Computed values

Within HSE06 hybrid DFT, Sc2RuNi in Fm-3m is found to have an E_f of -0.7 eV/atom.

TiNbMoSi₅ in P4/mmm, tetragonal was studied in SOGGA, where its average volume per atom equals 14 Å^3/atom.

Within r²SCAN+D3(BJ), Ag2Ga2STe3 in P3m1 is found to have an E_f of -0.1 eV/atom.

PtAl₃ in P-3m1, trigonal (constrained to the CuAl₃ lattice) was studied in DFT (PBEsol), where its ρ0λ within the basal plane equals 9.609 10⁻¹⁶ Ω m² and its product of resistivity and electron mean free path along the c direction equals 6.679 10⁻¹⁶ Ω m².

Within r2SCAN meta-GGA, La3O4Br in P4/mmm is found to have a calculated energy gap of 3.3 eV.

Within MACE-MPA-0 (machine-learned potential), Lu₂Hf₂O₇ pyrochlore is found to have an average volume per atom of 13 Å^3/atom.

Cd₂Hg₂Se₃Te in R3m, rhombohedral was studied in PET-OMAD-S (machine-learned potential), where its E_f equals -0.3 eV/atom.

Within vdW-DF-C09, In₇Zn₂ in P-31m, trigonal (constrained to the In₇Pb₂ lattice) is found to have a calculated energy gap of 0.0 eV.

Ti₃Au₂In in P4/mmm, tetragonal was studied in r2SCAN meta-GGA, where its average DOS within approximately ±0.4 eV of the Fermi level equals 0.743 states/eV per atom, its spin polarisation near the Fermi level equals 15.64 % and its largest single-site spin moment (m_max) equals 0.873 μ_B.

GaAlAs2 in P3m1 (+1.5% biaxial strain in the (0001) plane) was studied in r2SCAN meta-GGA, where its average volume per atom equals 23 Å^3/atom.

Experiment gives unstrained HfO2 (P21/c) a highest zone-centre phonon of 773 cm⁻¹ (Raman scattering). HfO₂ in Pmn2₁, orthorhombic (+2.25% shear deformation between [100] and [010]) was studied in DFT (PBEsol) (remark: without LO-TO splitting), where its maximum zone-center phonon frequency (no LO-TO splitting) equals 681 cm^-1.

BaLa₂Zn₂ in Cmmm, orthorhombic was studied in DFT (PBEsol), where its average DOS within approximately ±0.2 eV of the Fermi level equals 1.215 states/eV per atom, its Hill shear modulus equals 14.16 GPa, its E_Hill equals 35.59 GPa, its Poisson's ratio νH in the Hill approximation equals 0.257, its polycrystalline longitudinal elastic wave velocity vl equals 2.697 km s⁻¹ and its transverse wave speed cT in a polycrystalline solid equals 1.543 km s⁻¹.

Na₂PbI₄ in Cmmm, orthorhombic (-2.4% biaxial strain parallel to (001)) was studied in DD-RSH-CAM, where its calculated Eg (direct) equals 4.483 eV.

Ag₄SiGeSe₅S in Cm, monoclinic was studied in HSE06 hybrid DFT, where its calculated energy gap equals 0.3 eV.

Within r2SCAN meta-GGA, Mg₃RhAg₂ in P4/mmm, tetragonal is found to have an average DOS within approximately ±0.2 eV of the Fermi level of 0.278 states/eV per atom, a Hill shear modulus of 42.94 GPa, an E_Hill of 110.0 GPa, an elastic tensor component C11 of 137.0 GPa, an elastic tensor component C12 of 58.37 GPa and an elastic tensor component C13 of 67.88 GPa.

NbTiSSe₃ in P3m1, trigonal was studied in rVV10, where its bulk modulus B equals 45 GPa.

Bi₃SbSi₂O₁₀ in P1, triclinic was studied in MACE-MPA-0+D3(BJ) (machine-learned potential) (remark: doubtful: the cell is unstable against strain in DFT), where its bulk modulus B equals 73 GPa.

Mg₂CdHgS₂Se₂ in Pmm2, orthorhombic (+1.5% biaxial strain parallel to (010)) was studied in DD-r²SCANH+SOC, where its calculated Eg (direct) equals 2.518 eV.

Al₂SnI₆ in R3, rhombohedral was studied in rVV10, where its hole effective mass (harmonic mean over directions) equals 1.199 m0, its Hill shear modulus equals 6.42 GPa, its E_Hill equals 16.63 GPa, its elastic tensor component C11 equals 26.77 GPa, its elastic tensor component C12 equals 9.15 GPa and its elastic tensor component C13 equals 7.23 GPa.

Zr5NbAu2 in P-4m2 was studied in DFT (PBEsol), where its minimum optical phonon frequency ω_min at the Γ point (imaginary modes negative) equals 87.72 cm^-1.

Within HSE06 hybrid DFT, Ta5Ti3C4 in Cm (remark: doubtful: the cell and its end members may not have kept one structure) is found to have a mixing energy relative to Ti₂C and Ta₂C in the P-3m1 structure of 9.051 meV per atom.

Al₂Co₃RhNi₂ in Fmmm, orthorhombic was studied in N12 (remark: doubtful: the cell and its end members may not have kept one structure), where its mixing energy relative to AlCo₂Ni and AlRh₂Ni in the P4/mmm structure equals 37.14 meV per atom.

Within MACE-MPA-0 (machine-learned potential), Mg₂In₂O₅ in R3m, rhombohedral is found to have a Hill shear modulus of 42.98 GPa, an E_Hill of 115.4 GPa, an elastic tensor component C11 of 191.1 GPa, an elastic tensor component C12 of 130.2 GPa, an elastic tensor component C13 of 69.67 GPa and an elastic tensor component C33 of 186.3 GPa.

Ag₂SnH₆ in Fm-3m, cubic was studied in r²SCAN+SOC, where its average DOS within approximately ±0.2 eV of the Fermi level equals 0.041 states/eV per atom.